First-principles data

NaReF6 (space group Fm-3m), (001)-oriented surface, 8.4 Å thick film by hybrid DFT (HSE06) -> maximum site-projected spin moment 1.102 μ_B
AgNCO (space group P21/m), H_O, 1 of 8 replaced by rev-vdW-DF2 -> calculated width of the largest electronic gap close to EF 1.610 eV, calculated HOMO-LUMO gap 0.000 eV
PdAuNiSn2 (space group P3m1), Sb_Sn (next to 3 Ni and 3 Pd), 1 of 12 replaced by DFT-PBEsol -> DOS within ~0.4 eV of EF 0.388 states/eV per atom
LiCN4H2O (space group P-1), nanosheet, 2 monolayers by HSE12 -> calculated Eg^dir 5.995 eV
Sr2ZnNAs (space group P21/m), (100)-oriented surface, 19.5 Å thick film by rSCAN (remark: doubtful: it includes the strain energy of another functional's geometry) -> γ_surf 0.6 J m-2
Y2RuCo (space group Fm-3m), (110)-oriented surface, 11.8 Å thick film by HSE12s -> total magnetic moment per atom 0.4 Bohr magnetons per atom
ordered Sn0.125Si0.875C (space group C2), C_Si⁰ (site 2 of 4), 48-atom simulation cell by hybrid DFT (HSE06) -> average outward displacement of the defect's nearest neighbors -0.225 Å, largest host-atom relaxation distance 0.233 Å
V (space group Im-3m), Sc substituting for V, 1 in 32 by hybrid DFT (HSE06) -> substitutional energy 1.3 eV
K2SrBe2F8 (space group R-3m), Mg_Be, 1 of 8 replaced by HISS -> calculated width of the largest electronic gap close to EF 10.43 eV, calculated HOMO-LUMO gap 10.43 eV
PdPbF6 (space group R-3m) by DFT (r2SCAN) -> calculated width of the largest electronic gap close to EF 1.856 eV, calculated HOMO-LUMO gap 1.856 eV
Ti3NbN4 (space group Pm-3m) by r2SCAN-L -> DOS within ~0.4 eV of EF 0.463 states/eV per atom
mercury(II) sulfide (space group P42/mnm) by Stillinger-Weber (force field) -> mean atomic volume 27 Å³ per atom [measured: HgS (F-43m): volume = 25.05 Å³/atom (diffraction)]
LaHfGe3 (space group P63/mmc), (11-20) surface, 6.4 Å film by DFT (r2SCAN) -> electron work function 4.3 eV
SnGeSi2O8 (space group P-4), Ge_Si⁰, relative to the pure elements, supercell of 24 atoms by r2SCAN+D3(BJ)-ATM -> E_form 3.8 eV
Ba2Ag3Se2S2 (space group I4/mmm) by BEEF-vdW (remark: doubtful: it includes the strain energy of another functional's geometry) -> enthalpy of formation -1.0 eV/atom
IrRhZnSi (space group F-43m), (110)-oriented surface, 10.4 Å thick film by optB86b-vdW -> calculated band-gap energy 0.0 eV
Ca2Au3Sn2 (space group C2/m), Va_Sn⁰ (11-fold site), relative to the pure elements, supercell of 42 atoms by r2SCAN+rVV10 -> E_form 2.5 eV
IrRu3Pt2Ni2Si8 (space group Cm) by DFT (r2SCAN) -> average distance between Ir and its 6 nearest neighbours 2.492 Å, average distance between Ru and its 6 nearest neighbours 2.467 Å
CdZn3Se2Te2 (space group Cm), (010)-oriented surface, 4.2 Å thick film by MACE-MPA-0 (machine-learned potential) -> γ_surf 0.2 J m-2
FePtNi2 (space group I4/mmm), neutral Pt-on-Ni antisite (site 2 of 2), 48-atom cell by DFT (r2SCAN) -> average outward displacement of the defect's nearest neighbors 0.049 Å, largest host-atom relaxation distance 0.073 Å
LiTiIrSi (space group F-43m), Ca substituting for Li, 1 in 16 by SevenNet-l3i5 (machine-learned potential) -> substitutional energy 1.8 eV
MoAl5 (space group P6322), Mn_Mo, 1 of 6 replaced by hybrid DFT (HSE06) -> substitutional energy 3.0 eV
AgGa6Sn (space group P4/mmm), neutral Sn vacancy, 32-atom cell by hybrid DFT (HSE06) -> DOS within ~0.4 eV of EF 0.348 states/eV per atom
Zr3SnN (space group Cmcm), P substituting for N, 1 in 6 by N12 -> DOS within ~0.4 eV of EF 0.515 states/eV per atom
Mo2Zn (space group P-3m1), (10-10) surface, 11.5 Å film by DFT (r2SCAN) -> average distance from each atom to its closest neighbor 2.528 Å, height difference between the highest and lowest nuclei in the film 9.774 Å, smallest interatomic separation 2.401 Å
cobalt(II) pyrovanadate (space group C2/m), (010)-oriented surface, 8.5 Å thick film by DFT (r2SCAN) (remark: doubtful: the cell isn't fully relaxed) -> valence band maximum below the vacuum level 6.0 eV
Ca3MgIn4 (space group P4/mmm), (110)-oriented surface, 7.9 Å thick film by DFT-PBEsol (remark: doubtful: the cell's symmetry or starting geometry may have kept it from a lower structure) -> electron work function 3.5 eV
In4GaAsSb4 (space group Imm2), (100)-oriented surface, 9.0 Å thick film by BEEF-vdW -> calculated band-gap energy 0.5 eV
BaIrSbO6 (space group P312), (11-20)-oriented surface, 10.6 Å thick film by HISS -> maximum site-projected spin moment 0.602 μ_B
A15 V3Au (space group Pm-3n), Ta_Au, 1 of 8 replaced by DFT (LDA) -> DOS within ~0.4 eV of EF 1.335 states/eV per atom
ZrRhAs (space group Pnma), (010)-oriented surface, 3.9 Å thick film by r2SCAN+D3(BJ)+SOC -> electron work function 4.2 eV
Nb5IrRh4 (space group P4/mmm) by DFT (r2SCAN) -> enthalpy of formation -0.5 eV/atom